First-principles data

HSE gives KLuO2 [R-3m] a calculated minimum direct band gap of 5.56 eV.
r²SCAN+U gives CuMnVO5 [C2/c] a maximum local magnetic moment of 3.31 μB and a volume magnetization μ_0M of 0.00 T.
r²SCAN+U gives CsMnO(TeO3) [C2/m] a magnetic moment of 0.00 μB/atom.
r²SCAN gives Gd2BrCl3 [P3m1] (remark: the magnetic order is undecided) a magnetic moment of 2.67 μB/atom.
r²SCAN+rVV10 gives YNiIn2 [Cmcm] a ρ of 7.71 g/cm3, a signed distance to the hull of all other phases (positive above) of -41 meV per atom, a cohesive energy (E_coh) of 4.19 eV/atom and a Fermi-level density of states of 0.41 per eV per atom.
As measured, LiOH (P4/nmm) has a volume of 9.08 Å³/atom (diffraction) and a formation enthalpy of -487.2 kJ/mol (tetragonal, 298 K). LDA predicts that LiOH [P4/nmm] (compare: structure) has a volume V calculated within the local density approximation (LDA) of 7.94 A^3/atom and a LDA-calculated formation enthalpy ΔH_f at 0 K of -1.771 eV/atom.
r²SCAN+rVV10 predicts that BaCo2Sb2 [I4/mmm] has a calculated VBM–CBM gap of 0.00 eV.
r²SCAN predicts that Y6Se11 [C222] has an elastic shear modulus of 44 GPa and a Young modulus of 112 GPa.